Within r²SCAN+D3, UAl3 [#221] is found to have a formation energy from the elements of -0.25 eV atom⁻¹. When UAl3 (Pm-3m) is measured, the formation enthalpy is -0.273 eV/atom.
Within revPBE, alpha-KLuW2O8 is found to have a cell parameter a of 11.027 Å, a lattice parameter b of 10.433 Å, a c lattice constant of 7.715 Å and a ∠(a, c) of 131.60 deg. When it is measured, a = 10.576, b = 10.214, c = 7.487 Å (single crystal, single-crystal X-ray diffraction, on the paper's own axes).
Within r²SCAN+U, corundum-type Ti2O3 is found to have a polycrystalline shear modulus G of 72.3 GPa, an E (polycrystalline average) of 191 GPa and an isotropic Poisson ratio ν of 0.323. Measurements on Ti2O3 (R-3c) find a shear modulus of 94.5 GPa and a Poisson's ratio of 0.302 (α-Al2O3 type, 296 K, Hill average of single-crystal constants, ultrasonic pulse).
austenitic Ni2MnGa was studied in r2SCAN, where its cell parameter a equals 5.769 Å. As measured, it has a = 5.805 Å (L2_1, single crystal, X-ray diffraction).
Within HSE06, TmIn3 [#221] is found to have a formation energy from the elements of -0.44 eV atom⁻¹.
Within r2SCAN, rock salt NaF [#225] is found to have an elastic constant C33 of 122 GPa, an elastic constant C44 of 29.5 GPa and an elastic constant C66 of 29.5 GPa. In experiments on NaF (Fm-3m), the C44 is 28.2 GPa (298 K, ultrasonic pulse superposition).
V2GeC MAX phase was studied in RPBE, where its net magnetic moment μ equals 0.00 μB per atom.
L12 Mn3Ir [Pm-3m] was studied in PBE, where its formation energy from the elements equals -0.18 eV atom⁻¹.